Simulation summary

tetragonal LiBaGaP2 [I-4m2, No. 119], uniaxial strain ∥ [001]: +2% by PBEsol → hole mass (harmonic mean over directions) 0.226 m_e, energy relative to the unstrained cell 2.084 meV/atom, uniaxial stress, positive in tension 1.682 GPa
monoclinic IrNi7Ge2Si6 [Pm, No. 6], +1% biaxial strain parallel to (001) by PBE → lattice constant a 5.331 Å, lattice constant b 3.431 Å, lattice constant c 11.41 Å, density 7.292 g/cm³, mean distance to the nearest neighbour 2.325 Å, shortest distance from Ni to its first shell of neighbours 2.276 Å
LaCu4Ni [Cmmm] by CHGNet 0.3.0 (machine-learned potential) → volume 15.3 Å³ per atom
tetragonal Pt2NBr [P-4m2, No. 115] by PET-OMAD-S (machine-learned potential) → bulk modulus 122 GPa
cubic ordered Ge2.5Si0.5N4 [F-43m, No. 216], +2% biaxial strain parallel to (111) by PET-MAD-S 1.6 (machine-learned potential) → volume 9.9 Å³ per atom
3C-SiC [F-43m], +1% biaxial strain in the (001) plane, other dimensions held by GFN1-xTB (tight binding) → calculated band gap 1.89 eV [expt.: unstrained SiC (β (cubic, diamond-type), F-43m): band gap 2.2 eV]
orthorhombic CsCu2Cl3 [Cmcm, No. 63], +4.5% equibiaxial strain in (001), other strain components zero by r2SCAN → calculated band gap 2.21 eV [expt.: CsCu2Cl3 (Cmcm): optical gap 4.33 eV (film, 90 K, optical absorption)]
tetragonal CoO [P4_2/mmc, No. 131] by RPBE+U → density of states within about 0.2 eV of the Fermi level 0.073 states/eV per atom, spin polarisation near the Fermi level 32.69 %, largest spin moment on one atom 2.706 μB [expt.: CoO (Fm-3m): ordered moment 3.8 μB (for Co, bulk)]
rhombohedral ordered Si0.5Ge0.5 [R-3m, No. 166], uniaxial strain ∥ [0001]: +1.5% by LDA → energy relative to the unstrained cell 2.367 meV/atom, uniaxial stress, positive in tension 2.439 GPa
LuPd3 [Pm-3m] by revPBE → volume 17.5 Å³ per atom [expt.: volume 16.35 Å³/atom (diffraction)]
trigonal ordered Sn0.2Si0.8C [P3m1, No. 156], -1.2% biaxial strain parallel to (0001) by PBE (remark: without LO-TO splitting) → top optical phonon 915 cm⁻¹
monoclinic ordered Sn0.5Si0.5O2 [C2, No. 5], uniaxial strain ∥ [010]: +0.5% by PBE → hole mass (harmonic mean over directions) 1.998 m_e, energy relative to the unstrained cell 0.015 meV/atom, uniaxial stress, positive in tension 0.239 GPa
rhombohedral ordered CdS0.5Se0.5 [R3m, No. 160], [11-20]–[0001] shear strain: +5.4% by PBE → hole mass (harmonic mean over directions) 0.239 m_e, energy relative to the unstrained cell 3.514 meV/atom, shear stress 0.746 GPa
tetragonal Sb2S2Te [I4/mmm, No. 139], under an applied pressure of 4 GPa by PBE+D3(BJ) (remark: doubtful) → density of states within about 0.2 eV of the Fermi level 0.112 states/eV per atom
monoclinic TiSiO4 [C2, No. 5], -1% biaxial strain parallel to (010) by MACE-MPA-0 (machine-learned potential) → volume 15.7 Å³ per atom
rhombohedral BiCu3S3 [R-3, No. 148] by MACE-MPA-0 (machine-learned potential) → bulk modulus 49 GPa